Simulation summary

At the DFT (PBEsol) level, orthorhombic InGaAsSb (space group Pmm2, #25) shows an atomic volume of 28.4 Å^3/atom.
At the DFT (PBEsol) level, rhombohedral Cd₂STe (space group R3m, #160) (+2% uniaxial deformation along [11̄00]) shows an atomic volume of 29.4 Å^3/atom.
According to DFT (r2SCAN), trigonal In₂GaNAs₂ (space group P3m1, #156) has an electronic DOS in a window of about ±0.2 eV centered on the Fermi energy of 0.096 states/eV per atom.
According to GFN1-xTB (tight binding), orthorhombic Bi₂Se₃ (space group Pnma, #62) ((010) plane strained biaxially by -3%) has an E(ε) − E(0) of 14.22 meV atom⁻¹ and an average in-plane normal stress (+ tensile, − compressive) of -3.082 GPa.
According to DFT (PBE), hexagonal MoSnS₂Te₂ (space group P6̄m2, #187) has a computed E_gap of 0.00 eV.
According to Stillinger-Weber (force field), rhombohedral CdZnSSe (space group R3m, #160) ((0001) plane strained biaxially by +1%) has a lowest Γ-point phonon frequency excluding acoustic modes (imaginary reported as negative) of 93.30 1/cm.
When Fe3O4 (Fd-3m) is measured, the ordered moment is 3.6 μB (single crystal, for Fe, 298 K, B (octahedral) site, possibly 1.2% Ti, room temperature uncertain). According to PBE+U, magnetite (Fe₃O₄) has an electronic DOS in a window of about ±0.4 eV centered on the Fermi energy of 0.482 states/eV per atom and a highest spin magnetic moment among all atomic sites of 3.985 μ_B.
According to GW (G0W0 from PBE), orthorhombic SnGeO₄ (space group Cmmm, #65) has a computed E_gap of 2.66 eV.
At the MACE-MPA-0 (machine-learned potential) level, trigonal NbWSe₂Te₂ (space group P3m1, #156) (remark: doubtful: it includes the strain energy of another functional's geometry) shows an E_form of -0.45 eV per atom.
According to hybrid DFT (HSE06), Ge2TeSe (space group Pmc21) (+2.4% biaxial strain in the (001) plane, other dimensions held) has a computed smallest valence-to-conduction band gap at the same k-point of 1.134 eV.
According to PBE+D3(BJ), 1T-TaSe₂ ((0001) plane strained biaxially by -1.5%) has a lowest Γ-point phonon frequency excluding acoustic modes (imaginary reported as negative) of 156.9 1/cm.
According to optB86b-vdW, monoclinic HfGeSi₂O₈ (space group Pm, #6) ((010) plane strained biaxially by -1.5%) has a directionally averaged hole effective mass (harmonic mean) of 1.595 m_e.
According to DFT (PBEsol), tetragonal Ba₂BiNbO₆ (space group P4/mmm, #123) (external pressure of 7.5 GPa) has an atomic volume of 14.8 Å^3/atom.
Experiment gives Ba2YTaO6 (Fm-3m) a bulk modulus of 157 GPa (powder, synchrotron X-ray diffraction in a diamond anvil cell). At the PET-OMAD-S (machine-learned potential) level, double perovskite Ba₂YTaO₆ (space group Fm3̄m, #225) shows a K0 of 143 GPa.
Experimentally, AlPO4 (phase not stated) has an optical gap of 8.1 eV. At the PBE0@PBE level, berlinite (AlPO₄) (space group P3₁21, #152) shows a computed E_gap of 8.39 eV.
As measured, GaTe0.5Se0.5 (alloy, monoclinic, C2/m) has a band gap of 1.8 eV (nanostructure, photoluminescence). According to HSE06@PBE, Ga2TeSe (space group R3m) (at 1 GPa) has a computed smallest valence-to-conduction band gap at the same k-point of 0.728 eV.